Calculated properties

According to TM, Ti7Mn2 in C2/m has a density of states within about 0.2 eV of the Fermi level of 0.984 states/eV per atom. According to WC, TaRu in No. 123 (+0.75% uniaxial strain along [001]) has a density of states within about 0.2 eV of the Fermi level of 1.012 states/eV per atom and a mean Fermi velocity of 4.854 10⁵ m/s. At the rVV10 level, NiSe2 in P-3m1 shows a density of states within about 0.2 eV of the Fermi level of 0.511 states/eV per atom, a mean Fermi velocity of 4.538 10⁵ m/s and an energy relative to the pyrite structure of -47.26 meV/atom. According to HSE, Ir2NiCu2Al5 in Cm (+3% biaxial strain in the (010) plane, other dimensions held) has a density of states within about 0.2 eV of the Fermi level of 0.283 states/eV per atom. According to WC, LaGeTeO6 in No. 149 (remark: doubtful: the average over energy may be far from the value at the Fermi level itself, and can even change the other way) has a density of states within about 0.2 eV of the Fermi level of 0.501 states/eV per atom. According to GGA-PBEsol, Pt2Li in No. 227 has a density of states within about 0.2 eV of the Fermi level of 0.385 states/eV per atom. According to N12, Rb2CuPo2 in Ibam has a density of states within about 0.2 eV of the Fermi level of 0.927 states/eV per atom. According to WC, Ti5MoRh4 in No. 123 has a density of states within about 0.2 eV of the Fermi level of 0.903 states/eV per atom. At the r²SCAN level, AgCuBr6 in No. 149 shows a density of states within about 0.2 eV of the Fermi level of 1.329 states/eV per atom. According to rSCAN, ReFeGe in No. 194 (on the lattice of MnFeGe) has a density of states within about 0.2 eV of the Fermi level of 0.795 states/eV per atom, a spin polarisation near the Fermi level of -45.08 % and a largest spin moment on one atom of 2.302 μB. At the optB88-vdW level, Nb5Mn in No. 123 shows a density of states within about 0.2 eV of the Fermi level of 0.963 states/eV per atom. At the rMS-RPBEl level, GaPbBi2 in No. 225 (on the lattice of GaSnBi2) (remark: doubtful) shows a density of states within about 0.2 eV of the Fermi level of 0.623 states/eV per atom and a mean Fermi velocity of 9.745 10⁵ m/s. According to PBEsol+SOC, InMn2Rh3 in No. 123 (+1.6% uniaxial strain along [001]) has a density of states within about 0.2 eV of the Fermi level of 0.631 states/eV per atom, a largest spin moment on one atom of 3.418 μB and a largest orbital moment on one atom, in size of 0.028 μB. According to GGA-PBEsol, B3AlN3Sb in Pm has a density of states within about 0.2 eV of the Fermi level of 0.146 states/eV per atom. According to LDA, NiCu in No. 156 (at 2 GPa) has a density of states within about 0.2 eV of the Fermi level of 1.188 states/eV per atom, a mean Fermi velocity of 2.401 10⁵ m/s, a spin polarisation near the Fermi level of -52.28 % and a largest spin moment on one atom of 0.359 μB. According to optB88-vdW, NiAs-type NbS in No. 194 (-2.25% uniaxial strain along [11-20], other dimensions held) has a density of states within about 0.2 eV of the Fermi level of 0.685 states/eV per atom, a mean Fermi velocity of 5.070 10⁵ m/s, an energy relative to the unstrained cell of 6.181 meV/atom and a uniaxial stress, positive in tension of -5.984 GPa. At the r²SCAN level, La2Ir3CuGa4 in No. 115 (+2% biaxial strain in the (110) plane, other dimensions held) shows a density of states within about 0.2 eV of the Fermi level of 0.687 states/eV per atom, an energy relative to the unstrained cell of 12.17 meV/atom and a mean in-plane stress, positive in tension of 4.937 GPa. At the WC level, Cd3SnSe3Te in No. 38 (on the lattice of Pb3SnSe3Te) shows a density of states within about 0.2 eV of the Fermi level of 0.123 states/eV per atom. At the LDA level, Ta3Pt3Cu4 in No. 156 (on the lattice of Ta3Co3Cu4) shows a density of states within about 0.2 eV of the Fermi level of 0.557 states/eV per atom. According to GGA-PBEsol, Ga3Te4 in No. 12 has a density of states within about 0.2 eV of the Fermi level of 0.235 states/eV per atom. According to GGA-PBEsol, Ru2Co2Ni3 in Cmmm has a density of states within about 0.2 eV of the Fermi level of 1.393 states/eV per atom, a spin polarisation near the Fermi level of -31.43 % and a largest spin moment on one atom of 1.702 μB. According to GGA-PBEsol, 1T-VSe2 in No. 164 has a density of states within about 0.2 eV of the Fermi level of 0.553 states/eV per atom, a mean Fermi velocity of 2.900 10⁵ m/s, a spin polarisation near the Fermi level of 1.61 % and a largest spin moment on one atom of 0.749 μB. At the HSE level, Co in Pm-3n (remark: doubtful: the run may have ended in a false, metastable or unconverged electronic or spin state) shows a density of states within about 0.2 eV of the Fermi level of 0.368 states/eV per atom, a spin polarisation near the Fermi level of -43.21 %, an elastic constant C11 of 242.0 GPa, an elastic constant C12 of 57.86 GPa, an elastic constant C44 of -43.03 GPa and a largest spin moment on one atom of 2.219 μB. As measured, Co (P63/mmc) has an ordered moment of 1.71 μB (powder, for Co). According to PBEsol+SOC, MgIrRuMnC in Pmmm (remark: not the ground state) has a density of states within about 0.2 eV of the Fermi level of 0.669 states/eV per atom, a largest spin moment on one atom of 2.770 μB and a largest orbital moment on one atom, in size of 0.092 μB.